First-principles data

Task: estimate the DFT-HSE06 result for KAgTe (space group P4/nmm).
Answer: calculated E<sub>gap</sub> 1.66 eV

Task: estimate the DFT-HSE06 result for Tl2SnO3 (space group Pnma).
Answer: calculated E<sub>gap</sub> 1.77 eV

Q: What does DFT-r2SCAN give for O<sub>6</sub>RaTa<sub>2</sub> (space group P-31m)?
A: The calculated E<sub>gap</sub> is 4.72 eV.

Task: estimate the DFT-HSE06 result for B<sub>2</sub>BeO<sub>6</sub>Th (space group P2<sub>1</sub>).
Answer: calculated E<sub>gap</sub> 6.39 eV

Experiment gives YCuTe2 (low-temperature trigonal, P-3m1) a band gap of 0.6 eV (ceramic).
Q: What does DFT-HSE06 give for YCuTe2 (space group P3m1)?
A: The calculated E<sub>gap</sub> is 1.13 eV.

Task: estimate the r²SCAN+rVV10 result for Hf<sub>3</sub>NPd (space group Cmcm).
Answer: calculated E<sub>gap</sub> 0.00 eV

Q: What does r²SCAN+rVV10 give for AsCsHNa (space group P3m1)?
A: The calculated E<sub>gap</sub> is 1.29 eV.

Task: estimate the GW (G₀W₀@r²SCAN) result for RbVCl6 (space group R-3) (start: r²SCAN).
Answer: calculated E<sub>gap</sub> 2.15 eV

Q: What does DFT-HSE06 give for Br<sub>4</sub>I<sub>2</sub>K<sub>2</sub>Te (space group I4/m)?
A: The calculated E<sub>gap</sub> is 2.29 eV.

Q: What does DFT-HSE06 give for BrClGe (space group Pnma)?
A: The calculated E<sub>gap</sub> is 2.37 eV.

Task: estimate the DFT-HSE06 result for Cl<sub>4</sub>Pb (space group C2/c).
Answer: calculated E<sub>gap</sub> 2.94 eV

Task: estimate the DFT-HSE06 result for Ba<sub>3</sub>CaMoO<sub>7</sub> (space group P2/m).
Answer: calculated E<sub>gap</sub> 2.97 eV

Q: What does DFT-r2SCAN give for Sc5B6 (space group R-3m)?
A: The calculated E<sub>gap</sub> is 0.00 eV.

Task: estimate the DFT-HSE06 result for Be<sub>2</sub>H<sub>8</sub>MgSr (space group P-3).
Answer: calculated E<sub>gap</sub> 5.34 eV

Task: estimate the DFT-HSE06 result for CsMoAsO6 (space group Ima2).
Answer: calculated E<sub>gap</sub> 3.50 eV

In experiments on MnO4Sb2 (P42/mbc), the band gap is 2.65 eV (optical band gap).
Task: estimate the DFT-r2SCAN result for MnO<sub>4</sub>Sb<sub>2</sub> (space group P4<sub>2</sub>/mbc).
Answer: calculated E<sub>gap</sub> 1.29 eV